Simulation summary

Within r2SCAN, Ti2Cr [Cmcm] (-1% biaxial strain in the (001) plane) is found to have a cell volume per atom of 14.9 Å^3/atom.
Within PBEsol, L12 Ni3Ge is found to have a cell volume per atom of 11.0 Å^3/atom.
Within HSE06, T-YNbO4 is found to have a cell volume per atom of 12.3 Å^3/atom. Experimentally, YNbO4 (C2/c) has a volume of 12.22 Å³/atom (diffraction).
Within PBEsol, Ta2TiSi2C5 [P3m1] is found to have a cell volume per atom of 12.2 Å^3/atom.
yavapaiite-type BaSnP2O8 was studied in HSE06, where its cell volume per atom equals 14.4 Å^3/atom. In the lab, it shows a volume of 14.13 Å³/atom (293 K, diffraction).
Y2Sc4In2PN [I4/mmm] was studied in rev-vdW-DF2, where its cell volume per atom equals 21.8 Å^3/atom.
Sn2Ge5C [Cmm2] (-0.8% biaxial strain in the (100) plane) was studied in HSE06, where its cell volume per atom equals 22.1 Å^3/atom.
Ba3Zn2O5 [Immm] was studied in HSE06, where its cell volume per atom equals 16.8 Å^3/atom.
ZrIrCuAl [F-43m] was studied in r2SCAN, where its cell volume per atom equals 15.5 Å^3/atom.
stannite Ag2CdGeSe4 [I-42m] was studied in r2SCAN, where its cell volume per atom equals 26.5 Å^3/atom.
CoO [R3m] was studied in PBEsol, where its cell volume per atom equals 10.6 Å^3/atom. Experimentally, CoO (Fm-3m) has a volume of 9.65 Å³/atom (diffraction).
2H-SnS2 [P-3m1] was studied in r²SCAN+rVV10, where its cell volume per atom equals 23.0 Å^3/atom.
LaHTeSe [Pm] was studied in PBEsol, where its cell volume per atom equals 26.2 Å^3/atom.
Within HSE12s, MgPtCuGa [F-43m] is found to have a cell volume per atom of 14.7 Å^3/atom.
HfPt4Se9Te [P3m1] was studied in LDA (remark: doubtful: it relaxed to a cell whose proportions differ from the given one's by over 8%), where its cell volume per atom equals 20.6 Å^3/atom.
ordered Cd0.4Zn0.6S0.4Se0.6 [Imm2] was studied in Stillinger-Weber (force field), where its cell volume per atom equals 23.4 Å^3/atom.